First-principles data

At the LDA level, Bi3Zn2Na3 (space group Cmcm) shows a total magnetic moment per atom of 0.00 μB/atom.
At the PBE level, Ag2PtLa (space group Cmcm) shows an elastic shear modulus of 22 GPa and a Young's modulus (Y) of 60 GPa.
At the r2SCAN level, Zn2NBr (space group Pna21) shows a formation energy from the elements of -0.52 eV/atom.
At the r²SCAN+rVV10 level, K2HgI4 (space group Fd-3m) shows a V/N of 44.6 Å3/atom. In experiments on K2HgI4 (P31c), the volume is 63.02 Å³/atom (diffraction).
At the r2SCAN level, U2CP (space group R-3m) shows a total magnetic moment per atom of 0.00 μB/atom.
At the r²SCAN+U level, MnCs2Br4F2 (space group C2/m) shows a calculated band gap E_g of 0.69 eV.
According to r2SCAN, Rh3FeNdB (space group P6/mmm) has a ρ_calc of 9.47 g/cm3, an energy above the lowest-energy combination of other phases of 33 meV atom⁻¹ and a D(E_F) of 0.60 per eV per atom.
According to r2SCAN, A15 triniobium aluminide (space group Pm-3n) has a formation energy from the elements of -0.22 eV/atom. As measured, it has a formation enthalpy of -77 kJ/mol, or -0.2 eV/atom (powder, 298 K, Knudsen effusion vapour pressure).